{"formula": "Cu2Al3", "sg": "#164", "xc": "PBEsol+D3(BJ)", "DOS near E_F (about ±0.2 eV) [states/eV per atom]": 0.228}
{"formula": "HfZrPtSe3STe2", "sg": "#8", "xc": "HSE06+D3(BJ)", "computed energy band gap [eV]": 0.74}
{"formula": "TiRu2IrAl2", "sg": "#65", "xc": "BEEF-vdW", "DOS near E_F (about ±0.2 eV) [states/eV per atom]": 0.368}
{"formula": "zinc-blende cadmium telluride", "sg": "#216", "case": "uniaxial strain ε = +0.5% along [111]", "xc": "HSE06 hybrid DFT", "computed min. direct gap [eV]": 1.510, "observed": "unstrained CdTe (F-43m): band gap = 1.56 eV (bulk)"}
{"formula": "CaSnS2", "sg": "#129", "xc": "PET-OMAD-S (machine-learned potential)", "formation energy per atom [eV per atom]": -1.33}
{"formula": "NbRhSn half-Heusler", "case": "uniaxial strain ε = -0.75% along [111]", "xc": "r2SCAN meta-GGA", "mean atomic volume [Å3/atom]": 19.5, "observed": "unstrained NbRhSn (F-43m): volume = 19.21 Å³/atom (diffraction)"}
{"formula": "Ca2SnSe2S", "sg": "#44", "case": "biaxially strained by +1.5% in the (001) plane", "xc": "r2SCAN meta-GGA", "mean atomic volume [Å3/atom]": 26.3}
{"formula": "Pd4Se", "sg": "#114", "case": "uniaxial strain ε = +1.2% along [001]", "xc": "DFT (PBEsol)", "DOS near E_F (about ±0.2 eV) [states/eV per atom]": 0.456, "ΔE vs. the undeformed cell [meV atom⁻¹]": 0.583, "tension-positive uniaxial stress [GPa]": 0.969}
{"formula": "Hf3CO2", "sg": "#71", "case": "+2% (001) biaxial strain, out-of-plane dimension fixed", "xc": "HISS+SOC", "DOS near E_F (about ±0.2 eV) [states/eV per atom]": 0.220, "ΔE vs. the undeformed cell [meV atom⁻¹]": 17.70, "mean in-plane stress (negative in compression) [GPa]": 11.20}
{"formula": "B2CS", "sg": "#122", "xc": "r2SCAN meta-GGA", "computed energy band gap [eV]": 1.64}
{"formula": "ordered In0.75Al0.25As", "sg": "#121", "xc": "HSE06 hybrid DFT", "computed min. direct gap [eV]": 0.951}
{"formula": "hexagonal diamond Si", "sg": "P63/mmc", "case": "-2% biaxial strain in the (11-20) plane", "xc": "r2SCAN meta-GGA", "ΔE vs. the undeformed cell [meV atom⁻¹]": 11.75, "mean in-plane stress (negative in compression) [GPa]": -4.764}
{"formula": "MgCdMn4Te6", "sg": "#156", "xc": "r2SCAN meta-GGA", "remark": "not the ground state", "mass density [g cm⁻³]": 4.702, "average nearest-neighbor distance [angstrom]": 2.763, "unit-cell parameter a [angstrom]": 4.544, "c-axis length [angstrom]": 22.16, "average distance from the Mn site to its 4 nearest neighbors [angstrom]": 2.764}
{"formula": "Ru4RhAl", "sg": "#187", "xc": "DFT (PBEsol)", "ab-plane ρ × λ [10⁻¹⁶ Ω m²]": 5.196, "ρλ figure of merit for c-axis transport [10⁻¹⁶ Ω m²]": 17.71, "ν (Hill average)": 0.277, "polycrystalline longitudinal elastic wave velocity v_l [km/s]": 6.639, "transverse wave speed c_T in a polycrystalline solid [km/s]": 3.685, "θ_D from the mean sound velocity [K]": 513.8}
{"formula": "La3SbBiAs", "sg": "#15", "xc": "DFT (PBEsol)", "mean atomic volume [Å3/atom]": 32.4}
{"formula": "Ba3SrTa2S9", "sg": "#164", "xc": "DFT (PBEsol)", "directionally averaged hole effective mass (harmonic mean) [m₀]": 0.703, "Hill shear modulus [GPa]": 22.28, "E_VRH [GPa]": 57.99, "elastic stiffness coefficient c11 [GPa]": 91.95, "elastic stiffness coefficient c12 [GPa]": 34.89}
{"formula": "rutile-type iridium dioxide", "case": "under +2.25% shear between [100] and [001]", "xc": "DFT (PBEsol)", "DOS near E_F (about ±0.2 eV) [states/eV per atom]": 0.476, "ΔE vs. the undeformed cell [meV atom⁻¹]": 1.862, "shear stress [GPa]": 2.524}
{"formula": "SrLaAgAl", "sg": "#216", "case": "constrained to the SrLaAgSn lattice", "xc": "vdW-DF-cx", "DOS near E_F (about ±0.2 eV) [states/eV per atom]": 0.759, "mean carrier speed at the Fermi energy [10⁵ m/s]": 3.952}
{"formula": "RbNbO3 (rubidium niobate)", "sg": "#160", "xc": "DFT (PBEsol)", "formation energy per atom [eV per atom]": -2.58}
{"formula": "CoPdSn2", "sg": "P-3m1", "xc": "PET-OMat-S (machine-learned potential)", "formation energy per atom [eV per atom]": -0.28}
{"formula": "L12 Ni3Sn", "sg": "Pm-3m", "xc": "PBEsol+DMFT", "largest lasting magnetic moment of any d shell in the paramagnetic regime [μ_B]": 0.089, "highest instantaneous on-site magnetic moment of the d electrons [μ_B]": 0.985, "mass enhancement factor": 1.602}
{"formula": "KSnGaF6", "sg": "#149", "xc": "LAK", "computed energy band gap [eV]": 4.03}
{"formula": "CsCl2", "sg": "C2/m", "xc": "PET-OMat-S (machine-learned potential)", "frequency of the lowest Γ-point optical mode (negative values denote imaginary frequencies) [cm⁻¹]": 21.38}
{"formula": "Pt7Zn", "sg": "#225", "xc": "r2SCAN meta-GGA", "remark": "doubtful", "DOS near E_F (about ±0.2 eV) [states/eV per atom]": 1.001}
{"formula": "Cu2HgGeS2Te2", "sg": "C2", "case": "-2% biaxial strain in the (010) plane", "xc": "HSE06 hybrid DFT", "computed energy band gap [eV]": 0.69}
{"formula": "Cs2TiF6", "sg": "P-3m1", "xc": "HSE06 hybrid DFT", "computed min. direct gap [eV]": 7.302}
{"formula": "ZnY2O4", "sg": "#63", "xc": "DFT (PBEsol)", "directionally averaged hole effective mass (harmonic mean) [m₀]": 0.965}
{"formula": "Ca4H6BrCl", "sg": "C2/m", "xc": "SevenNet-0 (machine-learned potential)", "mean atomic volume [Å3/atom]": 14.7}
{"formula": "Au4AgIn", "sg": "#12", "xc": "DFT-LDA", "computed energy band gap [eV]": 0.00}
{"formula": "ordered YGa0.5Al0.5", "sg": "#123", "xc": "DFT-LDA", "DOS near E_F (about ±0.2 eV) [states/eV per atom]": 0.355, "mean carrier speed at the Fermi energy [10⁵ m/s]": 4.807}
{"formula": "Sr8Pt2PdAu", "sg": "#2", "xc": "HSE06 hybrid DFT", "mean atomic volume [Å3/atom]": 40.8}
{"formula": "SrCuAgGeS3Se", "sg": "#1", "xc": "HSE06 hybrid DFT", "remark": "doubtful: it includes the strain energy of another functional's geometry", "ΔE_mix vs. P1 SrAg2GeS3Se and P1 SrCu2GeS3Se [meV atom⁻¹]": 3.317}